First-principles data

formula & symmetry & case & measured & theory & result \\
\hline
BaReO$_3$ & Pm-3m & - & - & r²SCAN & largest atomic moment 1.18 μB; magnetisation 0.00 T; lead of parallel spins over the best other order -406 meV per magnetic atom \\
Y$_3$Mn$_2$N$_5$ & Immm & - & - & r²SCAN & largest atomic moment 2.74 μB; magnetisation 0.00 T; size of the spin polarisation at Fermi level 0.0 %; lead of parallel spins over the best other order -275 meV per magnetic atom \\
MoBr$_2$F$_2$ & Cmce & - & - & r²SCAN+rVV10 & calculated band gap 0.13 eV \\
K$_2$NaYBi$_2$ & P-4m2 & - & - & HSE & calculated least direct gap 1.52 eV \\
KFe$_2$P$_2$ & I4/mmm & - & - & r²SCAN+rVV10 & volume 19.1 Å³ per atom \\
Li$_2$Nd$_2$CS$_2$ & R-3m & - & - & GGA-PBE & energy of formation -1.20 eV per atom \\
CsKAgSb & Pbcm & - & - & r²SCAN+rVV10 & volume 36.9 Å³ per atom \\
stannite silver zinc tin sulfide & - & - & - & GGA-PBE & calculated band gap 0.18 eV \\
zircon-type yttrium chromate(V) & - & - & - & r²SCAN & density 4.31 g/cm³; energy above competing phases -20 meV/atom; cohesive energy 6.00 eV/atom; states at Fermi level 0.52 per eV per atom \\
GaAsO$_3$ & R-3 & orbitals: As Ga O & - & r²SCAN+rVV10 & calculated excess of a free layer's least direct gap over its band gap 0.14 eV; depth of a free layer's highest filled level below the vacuum's 6.28 eV; step in the vacuum level across a free layer 0.00 eV; calculated excess of a free layer's band gap over the crystal's 0.66 eV; net moment of a free layer 0 μB per nm² \\
RbCd(CO$_3$)F & P-6m2 & - & optical gap = 5.05 eV (powder, diffuse reflectance) & HSE & calculated least direct gap 3.58 eV \\
MnO(OH) & P21 & - & - & r²SCAN+U+rVV10 & net moment 1.00 μB per atom \\